Calculated properties

Compound & Space group & Case & Theory & Volume [Å³/atom] & measured \\
\hline
SrWO4 & I41/a & at 6 GPa & GGA-PBE & 14 & - \\
rhombohedral lanthanum chromite & R$\bar{3}$c & - & PET-OMat-S (machine-learned potential) & 12 & volume = 11.79 Å³/atom (diffraction) \\
trigonal InGaAlSb$_3$ & P3m1 & - & PET-OMat-S (machine-learned potential) & 32 & - \\
KHF2 & I4/mcm & -1.2% biaxial strain in the (110) plane & DFT-LDA & 12 & unstrained KHF2 (I4/mcm): volume = 13.68 Å³/atom (diffraction) \\
orthorhombic Hf$_2$AlN$_3$ & Immm & at a pressure of 12 GPa & r²SCAN & 10 & - \\
SnPt2Se6 & P-3m1 & -1.6% uniaxial strain along [1-100] & PBE+D3(BJ) & 22 & - \\
ZrTiS4 & P-4m2 & - & MACE-MPA-0 (machine-learned potential) & 19 & - \\
SiGe & P3m1 & +0.8% biaxial strain in the (0001) plane & GFN1-xTB (tight binding) & 23 & - \\
InGa3PAs3 & Pmm2 & -3% uniaxial strain along [010] & GGA-PBE & 24 & - \\
orthorhombic MgCo$_2$O$_4$ & Pmmn & - & r²SCAN & 9 & - \\
rhombohedral ordered Sc$_{0.5}$In$_{0.5}$N & R$\bar{3}$m & - & WC & 12 & - \\
rhombohedral Pb$_3$Cd$_2$S$_3$Se$_2$ & R3m & - & PET-OMat-S (machine-learned potential) & 26 & - \\